Ce2Pd2Cd (P4/mbm): theory against experiment

Lattice constant c. Calculations give 3.764 Å with PBEsol. Measurements give 3.933 Å (X-ray diffraction).

Lattice constant a. Calculations give 7.672 Å with PBEsol. In the lab it is 7.779 Å (X-ray diffraction).